First-principles data

Formula  Space group  Case  Method  Remark  Result  measured
rhombohedral PbZn₂GeO₆  No. 146  -  PBEsol  -  m_e* 0.15 m_0  -
tetragonal AlTlTe₂  No. 140  -  LDA  doubtful: the gap is so narrow that the bands may be inverted  m_e* 0.35 m_0  -
GeTe (germanium(II) telluride)  -  sheet, both in-plane lattice constants changed by +2%  WC  -  elastic strain energy 6.792 meV/atom; average in-plane stress (tensile positive) 1.176 N/m  -
tetragonal Ti₂LaKO₆  No. 123  -  HSE06  doubtful: it includes the strain energy of another functional's geometry  energy relative to the ordered Amm2 structure 21.57 meV/atom  -
half-Heusler SnAuMg  -  uniaxial strain ε = -1.2% along [110]  PET-OMAD-S (machine-learned potential)  -  atomic volume 21.9 Å³ per atom  unstrained SnAuMg (F-43m): volume = 21.95 Å³/atom (diffraction)
Al3InN4  P63mc  +3% biaxial strain in the (0001) plane  PBEsol  -  lattice parameter a 6.610 Å; unit-cell parameter c 5.094 Å; D_calc 4.338 g/cm³; average nearest-neighbor distance 1.947 Å; shortest center-to-vertex distance in the In coordination polyhedron 2.147 Å; longest In–X distance (X = first-shell neighbor) 2.195 Å  -
InAlN2  Pmc21  +2.4% biaxial strain in the (001) plane, other dimensions held  HSE06@PBE  -  calculated E_gap 2.11 eV  Al0.5In0.5N (alloy, wurtzite, P63mc): optical gap = 2.56 eV (film, sputtered on sapphire, degenerate n-type 10^20-10^21 cm-3, Burstein-Moss shifted)
hexagonal NbVS₄  No. 187  -  rVV10  -  lowest optical-branch frequency at the BZ center (negative for an imaginary mode) 24.76 cm^-1  -
diamond-cubic germanium  -  -  r²SCAN+rVV10  -  calculated E_gap 0.39 eV  -
4H-zinc monosulfide  -  (0001) biaxial strain, ε = -1.6%  Stillinger-Weber (force field)  -  atomic volume 19.5 Å³ per atom  unstrained ZnS (4-layer polytype, P63mc): volume = 19.81 Å³/atom (diffraction)
Ga4N3As  P3m1  -  LDA  -  DOS within ~0.2 eV of E_F 0.132 states/eV per atom  -
trigonal Ge₇C  No. 156  -  PBEsol  -  c33 189.0 GPa; c44 45.25 GPa  -
D023 zirconium trialuminide  No. 139  -  revTPSS  doubtful: it includes the strain energy of another functional's geometry  formation energy per atom -0.51 eV per atom  formation enthalpy = -206 kJ/mol, or -0.535 eV per atom (at 298 K, by solution calorimetry)
V2AuGa  P4/mmm  -  vdW-DF-cx  doubtful: it includes the strain energy of another functional's geometry  formation energy per atom -0.09 eV per atom  -
tetragonal Cr₂WVN₂  No. 99  -  PBE  doubtful  atomic volume 10.3 Å³ per atom  -
hexagonal Ga₅C₃N  No. 186  -  PBEsol  -  hole eff. mass (directional harmonic avg.) 0.434 m_0  -